First-principles data

HSE predicts that an O substitutional on F (next to 1 Al) in weberite (Na2MgAlF7) (on 1 of 28 sublattice sites) has a calculated width of the largest electronic gap close to EF of 3.728 eV, a calculated electronic gap between occupied and empty levels of 3.728 eV, a total spin magnetic moment of the cell of 1 μB and a largest local magnetic moment (spin contribution) of 0.817 μB. HSE predicts that SrBi2Al2O7 (R32, No. 155) has a calculated width of the largest electronic gap close to EF of 4.618 eV and a calculated electronic gap between occupied and empty levels of 4.618 eV. GGA-PBEsol predicts that CsAuZnTe2 (C2/m, No. 12) has a calculated width of the largest electronic gap close to EF of 1.211 eV and a calculated electronic gap between occupied and empty levels of 1.211 eV. r²SCAN gives a neutral Se vacancy (site 3 of 6) in MgCd3Zn2Se6 (P3m1) (48-atom cell) a calculated width of the largest electronic gap close to EF of 1.421 eV and a calculated electronic gap between occupied and empty levels of 1.421 eV. HSEsol gives an As substitutional on vanadium in MgVO3 (Cmcm, No. 63) (on 1 of 6 sublattice sites) (remark: doubtful) a calculated width of the largest electronic gap close to EF of 1.766 eV. TASK gives a neutral missing S atom in AlPSSe3 (P1, No. 1) (36 atoms/cell) a calculated width of the largest electronic gap close to EF of 2.403 eV and a calculated electronic gap between occupied and empty levels of 2.403 eV. GGA-PBEsol predicts that K2ZnSi2O6 (C2221, No. 20) has a calculated width of the largest electronic gap close to EF of 4.003 eV and a calculated electronic gap between occupied and empty levels of 4.003 eV. HSE gives half-Heusler TiRhSb a calculated width of the largest electronic gap close to EF of 1.508 eV and a calculated electronic gap between occupied and empty levels of 1.508 eV. vdW-DF3-opt2 predicts that a sheet of InSiTe3 has a calculated width of the largest electronic gap close to EF of 0.824 eV and a calculated electronic gap between occupied and empty levels of 0.824 eV. mBEEF gives langasite-type Ba3Ga3Si2NbO14 a calculated width of the largest electronic gap close to EF of 4.105 eV and a calculated electronic gap between occupied and empty levels of 4.105 eV. HSE predicts that a Te substitutional on Ag in chalcopyrite AGSe (on 1 of 8 sublattice sites) has a calculated width of the largest electronic gap close to EF of 0.405 eV and a calculated electronic gap between occupied and empty levels of 0.000 eV. As measured, undoped AgGaSe2 (I-42d) has a band gap of 1.8 eV (powder, optical band gap). HSE predicts that ordered GaP0.75Sb0.25 (P1, No. 1) has a calculated width of the largest electronic gap close to EF of 1.036 eV and a calculated electronic gap between occupied and empty levels of 1.036 eV.